Simulation summary

Compound; Space group; Case; experiment; Method; Result
Pb2SnNb3O9; P4/mmm; on the lattice of Pb2SnTi3O9; -; DFT-PBE; density of states within about 0.4 eV of the Fermi energy 0.329 states/eV per atom
NbRuN₂; P-6; -; -; rSCAN; density of states within about 0.4 eV of the Fermi energy 0.578 states/eV per atom
W2C; Pbcn; -; -; DFT-PBE; density of states within about 0.4 eV of the Fermi energy 0.475 states/eV per atom
klockmannite copper(II) selenide; -; pressurized to 2.5 GPa; -; RPBE; density of states within about 0.4 eV of the Fermi energy 0.319 states/eV per atom
E-phase TiNiSi; -; -; -; DFT-PBEsol; density of states within about 0.4 eV of the Fermi energy 0.528 states/eV per atom
ZrTi₇N₄; Cm; -; -; DFT-r2SCAN; density of states within about 0.4 eV of the Fermi energy 0.463 states/eV per atom
NbMnP; Pnma; -; ordered moment 1.2 μB (for Mn); LAK; "density of states within about 0.4 eV of the Fermi energy 0.548 states/eV per atom; spin polarization around the Fermi energy 8.95 %; max. atomic spin moment ms 2.677 μB"
Li2TaNbP2I2; P-6m2; -; -; DFT-PBEsol; density of states within about 0.4 eV of the Fermi energy 0.612 states/eV per atom
VTaGe₄; Pmc2₁; uniaxial strain ∥ [001]: +2%, transverse dimensions constant; -; DFT-PBEsol; "density of states within about 0.4 eV of the Fermi energy 0.576 states/eV per atom; strain-induced change in total energy 4.676 meV atom⁻¹; σ (uniaxial, tension positive) 4.869 GPa"
Nb₂WMoS₈; Pmm2; -; -; rev-vdW-DF2; density of states within about 0.4 eV of the Fermi energy 0.388 states/eV per atom
MoPtS4; P-3m1; +2% uniaxial strain along [0001], other dimensions held; -; GFN1-xTB (tight binding); density of states within about 0.4 eV of the Fermi energy 0.380 states/eV per atom
ZnCo₆P₄; P-6m2; -; -; DFT-r2SCAN; density of states within about 0.4 eV of the Fermi energy 0.551 states/eV per atom